[PET-MAD-S 1.6 (machine-learned potential)] Sn2AlBiO6 [Fm-3m, no. 225], 6 GPa: volume = 12.2 Å³ per atom
[GGA-PBEsol] sarcopside-type Ni3P2O8 [P21/c, no. 14]: volume = 10.4 Å³ per atom [experimental value: volume = 10.65 Å³/atom (diffraction)]
[PW91] cubic lanthanum aluminum oxide, uniaxial [111] strain of -1.6%: volume = 11.0 Å³ per atom [experimental value: unstrained LaAlO3 (Pm-3m): volume = 11.11 Å³/atom (diffraction)]
[PBE+D3] Al2AsSb [R3m, no. 160], (0001)-plane biaxial strain: +1.6%: volume = 27.0 Å³ per atom
[PBE+D3] CsRbH2 [R-3m]: volume = 29.9 Å³ per atom
[PBE+U] double perovskite Lu2CoMnO6: volume = 10.8 Å³ per atom
[PET-OMat-S (machine-learned potential)] LiPSe2 [P4/mmm, no. 123]: volume = 18.2 Å³ per atom
[WC] 2H-gallium(III) antimonide, 2 GPa: volume = 27.5 Å³ per atom
[r²SCAN] Al2S3 [R-3]: volume = 17.7 Å³ per atom
[GGA-PBEsol] CuZnO2 [R-3m, no. 166], 12 GPa: volume = 9.0 Å³ per atom
[WC] cubic monostrontium ruthenate: volume = 12.1 Å³ per atom [experimental value: SrRuO3 (Pnma): volume = 12.08 Å³/atom (diffraction)]
[EAM (force field)] W3Mo [R-3m, no. 166], (11-20)-plane biaxial strain: +2.4%: volume = 16.3 Å³ per atom